Formula & Symmetry & Functional & Bulk modulus B0 [GPa] & experimental value \\
\hline
monoclinic Cs2Cd3SnSe6 & C2/c & r2SCAN+rVV10 & 27 & - \\
MgZn3Si4P8 & P-4 & r2SCAN+rVV10 & 92 & - \\
monoclinic GeSiB5 & Cm & r2SCAN+rVV10 & 163 & - \\
orthorhombic Sr6CoAl2Ta3O18 & Immm & r2SCAN+rVV10 & 194 & - \\
YWMoO6 & P312 & r2SCAN meta-GGA & 162 & - \\
hexagonal Co7As & P-6m2 & r2SCAN meta-GGA & 196 & - \\
monoclinic LiHf4Te8 & C2/m & r2SCAN+rVV10 & 32 & - \\
orthorhombic MoRu3B8 & Pmm2 & r2SCAN meta-GGA & 309 & - \\
CaSb2S4 & C2/m & r2SCAN+rVV10 & 22 & - \\
InGaS2 & Pnma & r2SCAN+rVV10 & 36 & - \\
rock-salt baria & - & r2SCAN meta-GGA & 76 & bulk modulus = 74.06 GPa (298 K, isothermal) \\
iron orthovanadate-II & - & r2SCAN+U & 101 & FeVO4 (P2/c): bulk modulus = 174 GPa (high-pressure powder XRD) \\
LuSbTe3 & R-3m & r2SCAN+rVV10 & 28 & - \\
CsCuPTeSe2 & P21/c & r2SCAN meta-GGA & 14 & - \\
hexagonal BeCo2O4 & P63mc & r2SCAN meta-GGA & 249 & - \\
cubic Ti3ZnN & Pm-3m & DFT (PBEsol) & 176 & - \\
Ta5W2Mo2B2 & Cmmm & r2SCAN meta-GGA & 266 & - \\
kotulskite (palladium monotelluride) & P63/mmc & r2SCAN meta-GGA & 105 & - \\
monoclinic Ba2BiTe & C2/m & r2SCAN+rVV10 & 28 & - \\
tetragonal Sr4Hf2Ta9Fe10Sb11S4 & I-4m2 & r2SCAN meta-GGA & 122 & - \\
WO2 & P63/mmc & r2SCAN+rVV10 & 120 & - \\
rhombohedral AgPa3N4Se2 & R3m & r2SCAN meta-GGA & 124 & - \\
(NO)(PF6) & Pa-3 & r2SCAN+rVV10 & 29 & - \\
SbS2 & P21/c & r2SCAN+rVV10 & 27 & - \\